crystal; space group; case; method; result; measured
HfF2I2; Cmmm; at 1.5 GPa; PBE+D3(BJ); "cell length a 4.109 angstrom; b 17.38 angstrom; c-axis lattice parameter 4.099 angstrom; D_calc 5.335 g/cm^3; average distance from each atom to its closest neighbor 2.319 angstrom; minimum first-shell coordination distance d_min of F 2.050 angstrom"; -
Nb2Ta2TiHfC6; P3m1; +1.2% [0001] uniaxial strain; DFT (PBEsol); "cell length a 3.138 angstrom; c-axis lattice parameter 15.57 angstrom; D_calc 10.58 g/cm^3; average distance from each atom to its closest neighbor 2.218 angstrom; minimum first-shell coordination distance d_min of Nb 2.228 angstrom; maximum distance from Nb to its first-shell neighbors 2.237 angstrom"; -
TiZr2HfO8; I-4; +3% equibiaxial strain in (001); DFT (r2SCAN); "cell length a 5.175 angstrom; c-axis lattice parameter 10.27 angstrom; D_calc 6.482 g/cm^3; average distance from each atom to its closest neighbor 1.999 angstrom; minimum first-shell coordination distance d_min of O 1.871 angstrom; maximum distance from O to its first-shell neighbors 2.213 angstrom"; -
CdSiSbCl; P3m1; -; rev-vdW-DF2; "cell length a 4.239 angstrom; c-axis lattice parameter 14.70 angstrom; D_calc 4.323 g/cm^3; average distance from each atom to its closest neighbor 2.616 angstrom"; -
ZrSnS4; P3m1; -; PBE+D3(BJ); "cell length a 3.648 angstrom; c-axis lattice parameter 23.17 angstrom; D_calc 4.206 g/cm^3; average distance from each atom to its closest neighbor 2.566 angstrom; minimum first-shell coordination distance d_min of Sn 2.574 angstrom; maximum distance from Sn to its first-shell neighbors 2.576 angstrom"; -
Sn5MgO6; P4mm; +3% equibiaxial strain in (001); rev-vdW-DF2; "cell length a 3.981 angstrom; c-axis lattice parameter 13.89 angstrom; D_calc 5.384 g/cm^3; average distance from each atom to its closest neighbor 2.212 angstrom; minimum first-shell coordination distance d_min of O 2.020 angstrom; maximum distance from O to its first-shell neighbors 2.292 angstrom"; -
Fe2MgF8; I422; -; PBE+U; "cell length a 5.072 angstrom; c-axis lattice parameter 10.04 angstrom"; -
ZrMnCu2F8; I-4; -; PBE+U; "cell length a 5.437 angstrom; c-axis lattice parameter 10.22 angstrom"; -
CrB-type CaSi; Cmcm; -; DFT (PBE); "cell length a 4.536 angstrom; b 10.77 angstrom; c-axis lattice parameter 3.900 angstrom; D_calc 2.377 g/cm^3; average distance from each atom to its closest neighbor 2.768 angstrom; minimum nearest-neighbour distance for Ca 3.086 angstrom"; a = 4.59, b = 10.795, c = 3.91 Å (diffraction, on the paper's own axes), density = 2.39 g/cm³ (orthorhombic, 298 K)
WZrSiN; R3m; at 15 GPa; DFT (LDA); "cell length a 3.094 angstrom; c-axis lattice parameter 18.68 angstrom; D_calc 10.21 g/cm^3; average distance from each atom to its closest neighbor 2.218 angstrom; minimum first-shell coordination distance d_min of Si 2.557 angstrom; maximum distance from Si to its first-shell neighbors 2.762 angstrom"; -
SnZn2GeN4; Pc; -1.5% equibiaxial strain in (010); DFT (PBE); "cell length a 5.318 angstrom; b 6.749 angstrom; c-axis lattice parameter 5.613 angstrom; D_calc 6.233 g/cm^3; average distance from each atom to its closest neighbor 1.958 angstrom; minimum first-shell coordination distance d_min of Zn 2.022 angstrom"; -
Cs5RbBr6; P2/m; -0.8% uniaxial strain along [100]; DFT (PBE); "cell length a 9.675 angstrom; b 4.364 angstrom; c-axis lattice parameter 12.38 angstrom; D_calc 4.116 g/cm^3; average distance from each atom to its closest neighbor 3.735 angstrom; minimum first-shell coordination distance d_min of Br 3.697 angstrom"; -